Formula; Space group; Case; Theory; Remark; Result; lab value
BiO2TeY; I4mm; neutral V(Y), 25-atom supercell, referenced to the pure elements; PET-OMat-S (machine-learned potential); -; formation energy 8.4 eV; -
chalcopyrite copper indium diselenide; -; -; PBEsol; -; formation energy -0.4 eV/atom; formation enthalpy -200 kJ/mol
beta-lead(II) oxide; Pbcm; -; LDA; doubtful: it includes the strain energy of another functional's geometry; formation energy -1.3 eV/atom; formation enthalpy -217 kJ/mol (β, orthorhombic)
tetragonal BaO2; I4/mmm; Lu substituting for Ba, 1 in 8; r2SCAN; -; theoretical gap between filled and empty levels 1.733 eV; -
SSeSn; P63mc; neutral S(i), 24-atom supercell, +1.6% in-plane biaxial strain, (0001)-oriented in the ordered crystal's frame; PBE+D3(BJ); -; largest shift of a host atom 0.531 Å; -
face-centered cubic gold; -; -; LDA; -; "density of states within about 0.2 eV of the Fermi level 0.298 states/eV per atom; mean Fermi velocity 13.06 10⁵ m/s"; -
AgCo(11-20) surface; R-3m; 5.4 Å thick layer; WC; -; "density of states within about 0.2 eV of the Fermi level 1.233 states/eV per atom; spin polarisation near the Fermi level -72.20 %; largest spin moment on one atom 1.911 μB"; -
SrB4S7; Pmn21; As substituting for S (site 4 of 4), 7.14% As; r2SCAN+D3(BJ); -; "net spin moment of the cell 1 μB; largest spin moment on one atom 0.380 μB"; -
Mg4O8SiSn; F-43m; -; r2SCAN; -; mean electron effective mass 0.36 m_e; -
NbW2Mo; P2/m; Hf substituting for Nb, under +1% of biaxial strain in the (001) plane (on the ordered crystal's own axes), 12.5% Hf; WC; -; density of states within about 0.4 eV of the Fermi level 0.467 states/eV per atom; -
antimony telluride; R-3m; two-dimensional (2D) nanosheet, number of layers: 2; HSE06+D3(BJ); -; electron affinity 4.3 eV; -
AlAs3GaIn; Cm; -; PBE; -; "theoretical widest gap near the Fermi level 0.750 eV; theoretical gap between filled and empty levels 0.750 eV"; -
InKSn; F-43m; neutral V(Sn), 24-site supercell; optB88-vdW; -; density of states within about 0.4 eV of the Fermi level 0.277 states/eV per atom; -
gallium(0 1 0) surface; Cmce; 11.5 Å thick layer; PBE; doubtful: it includes the strain energy of another functional's geometry; surface energy 0.8 J/m2; Ga (Cmce): mean surface energy 0.77 J/m² (293 K)
AlGa2PSb2; P3m1; -; PBEsol+D3; -; density of states within about 0.4 eV of the Fermi level 0.059 states/eV per atom; -
CHfN3Zr3; I4mm; -; PBEsol; -; formation energy -1.8 eV/atom; -
SnS2; Fd-3m; (001) surface, 5.3 Å film; PBE; -; ionization energy 5.9 eV; SnS2 (2H polytype, hexagonal layered, P-3m1): ionisation energy 6.44 eV (single crystal, (001) face, 300 K, XPS valence band and secondary electron cut-off)
MgS3Zn2; P3m1; biaxial ε∥ = +1% in (0001) ∥ {111}_cubic; LDA; -; "theoretical widest gap near the Fermi level 2.267 eV; theoretical gap between filled and empty levels 2.267 eV"; -
Al2AsSb; P-4m2; neutral V(Sb), 32-atom supercell, referenced to the pure elements; PBEsol; -; formation energy 2.7 eV; -
AlCNb2; R-3m; Ga(Al), doped with 14.3% gallium; r2SCAN; -; density of states within about 0.4 eV of the Fermi level 0.515 states/eV per atom; -
CsCu2O4Rb(0 1 0) surface; Amm2; 7.6 Å thick layer; PBEsol; -; surface energy 0.2 J/m2; -
beta-tin-type InSb; I-4m2; (100) surface, 9.0 Å film; r2SCAN; doubtful; density of states at the Fermi level 0.369 states/eV per atom; -
GeHfO8SiSn; Pm; -; MACE-MPA-0+D3(BJ) (machine-learned potential); -; elastic Debye temperature 614.8 K; -
AlB2Fe2 MAB phase; -; neutral Al(Fe), 25-site supercell; rSCAN; -; "density of states within about 0.4 eV of the Fermi level 0.229 states/eV per atom; spin polarisation near the Fermi level 0.82 %; net spin moment of the cell 13.07 μB; largest spin moment on one atom 1.603 μB"; -
Au2CuMn3Sn2; Amm2; -; MACE-MPA-0 (machine-learned potential); doubtful: the cell and its end members may not have kept one structure; energy of mixing from Mn3Cu3Sn2 and Mn3Au3Sn2 in the Amm2 structure -0.246 meV/atom; -
rock-salt LiCl; Fm-3m; (110) surface, 14.3 Å film; r2SCAN; doubtful; "mean distance to the nearest neighbour 2.449 Å; shortest distance between two atoms 2.357 Å"; -
Nb2SeTe3; -; two-dimensional (2D) nanosheet; r2SCAN; doubtful; work function 5.2 eV; -
MoReS4; Pm; two-dimensional (2D) nanosheet, number of layers: 2; LDA+SOC; -; density of states within about 0.2 eV of the Fermi level 0.481 states/eV per atom; -
AlGaN2; P3m1; -; r2SCAN; -; "lattice constant a 3.144 Å; lattice constant c 10.18 Å"; -
GeSiW(1 1 0) surface; I4mm; 11.5 Å thick layer; PBEsol; -; work function 4.4 eV; -
Co6Ru(1 0 0) surface; C2/m; 3.9 Å thick layer; RPBE; -; "density of states within about 0.2 eV of the Fermi level 1.571 states/eV per atom; spin polarisation near the Fermi level -44.47 %; largest spin moment on one atom 1.796 μB"; -
CdZnTe2; P3m1; -; r2SCAN; -; formation energy -0.5 eV/atom; -